crystal  symmetry  case  theory  result  observed
antifluorite K2PtCl6  Fm-3m  -  DFT-r2SCAN  volume 26.1 Å³ per atom  volume 25.14 Å³/atom (100 K, diffraction)
PaNSe  P4/nmm  -  DFT-r2SCAN  volume 17.7 Å³ per atom  -
TiAgZn  P63/mmc  -  DFT-PBEsol  D_calc 7.99 g cm⁻³; density of states at the Fermi level 0.56 per eV per atom  -
Tc2AlSi  Fm-3m  -  DFT-r2SCAN  D_calc 7.88 g cm⁻³; E_compound − E_competing phases 196 meV/atom; cohesive energy Ec 5.56 eV per atom; density of states at the Fermi level 0.79 per eV per atom  -
CsCd2Te3  P42/mmc  -  r2SCAN+rVV10  D_calc 5.36 g cm⁻³; E_compound − E_competing phases 152 meV/atom; cohesive energy Ec 2.41 eV per atom; density of states at the Fermi level 0.23 per eV per atom  -
Na3WO3F3  R3  -  DFT-r2SCAN  net magnetic moment μ 0.00 Bohr magnetons per atom  -
AlTaO4  C2/m  -  DFT-r2SCAN  net magnetic moment μ 0.00 Bohr magnetons per atom  -
IrSbP  Pc  -  DFT-r2SCAN  calculated Eg 0.78 eV  -
Ba3VTe4Br  I4/mcm  -  DFT-PBE  maximum local moment m_max 1.77 Bohr magnetons; magnetic polarization J 0.07 T; modulus of the electron spin polarization P(EF) 100 %; ferromagnetic stabilization energy relative to the lowest competing magnetic order 1 meV per magnetic atom  -
antiperovskite Cr3PtN  -  -  DFT-PBE  volume 11.6 Å³ per atom  -
Ni(NH3)2Cl2  Imm2  -  r2SCAN+rVV10  maximum local moment m_max 1.52 Bohr magnetons; magnetic polarization J 0.00 T; ferromagnetic stabilization energy relative to the lowest competing magnetic order -93.4 meV per magnetic atom  -
KBiGeS4  P21/c  -  DFT-r2SCAN  electronic part of the relative permittivity at the r²SCAN level 5.84  -
Na2BC3N3  P-62m  -  DFT-r2SCAN  calculated smallest direct gap 1.58 eV  -
TlCl3  P63/m  -  r2SCAN+rVV10  enthalpy of formation -0.85 eV per atom  TlCl3 (C2/m): formation enthalpy -315.2 kJ/mol (298 K)
MnCO3  R3  -  DFT-HSE06  calculated smallest direct gap 5.51 eV; D_calc 3.64 g cm⁻³  MnCO3 (rhombohedral, R-3c): density 3.7 g/cm³ (single crystal)
Na4MgFe2As4  I-42m  -  r2SCAN+rVV10  volume 21.1 Å³ per atom  -
Mn5Br8  C2/m  -  r2SCAN+U  enthalpy of formation -1.07 eV per atom  -
Mg2Zr4VN8  I4/mmm  -  DFT-r2SCAN  enthalpy of formation -1.52 eV per atom  -
YFe6Sn4Ge2  P6/mmm  -  DFT-r2SCAN  enthalpy of formation -0.15 eV per atom  -
PdGa2Te4  I4/m  non-spin-polarized  DFT-r2SCAN  B0 24 GPa  -
CaGa2As2  R-3m  -  DFT-r2SCAN  calculated smallest direct gap 0.22 eV  -
C2SbH7  Pmn21  -  r2SCAN+D4  E_latt 36.0 kJ/mol  -
S2O7I6Cl4  P1  gap: HSE06  the Bethe-Salpeter equation (on r2SCAN's bands)  lowest singlet exciton binding energy from the Bethe–Salpeter equation 1.340 eV; energy of the first bright exciton relative to the lowest singlet exciton 738 meV; total oscillator strength of the lowest bright exciton 0.37 per nm³; oscillator strength f of the lowest-energy bright exciton, maximized over light polarization 1.1 per nm³; singlet–triplet exchange splitting of the lowest exciton 570.9 meV  -
BaGeH3  C2/m  -  DFT-HSE06  calculated Eg 1.85 eV  -
KFe(SO4)2  C2/m  -  DFT-r2SCAN  maximum local moment m_max 3.95 Bohr magnetons; magnetic polarization J 0.00 T; ferromagnetic stabilization energy relative to the lowest competing magnetic order -15 meV per magnetic atom  -
KSi2O4Cl  R-3m  -  r2SCAN+rVV10  D_calc 2.02 g cm⁻³; E_compound − E_competing phases 74 meV/atom; cohesive energy Ec 5.70 eV per atom  -
beta-Zr2N2S  -  -  DFT-HSE06  calculated smallest direct gap 2.63 eV  -
TlBe2(BO3)F2  R32  -  DFT-HSE06  calculated Eg 5.58 eV  -
Ca12Ni6Ga  Im-3  -  DFT-r2SCAN  net magnetic moment μ 0.13 Bohr magnetons per atom  -
KVN2  I-42d  -  DFT-PBE  volume 16.4 Å³ per atom  -
MnBeAs  P4/nmm  -  r2SCAN+rVV10  D_calc 5.52 g cm⁻³; E_compound − E_competing phases 253 meV/atom; cohesive energy Ec 3.54 eV per atom; density of states at the Fermi level 0.18 per eV per atom  -
NaLiCr2S4  Imma  -  DFT-r2SCAN  volume 16.7 Å³ per atom  -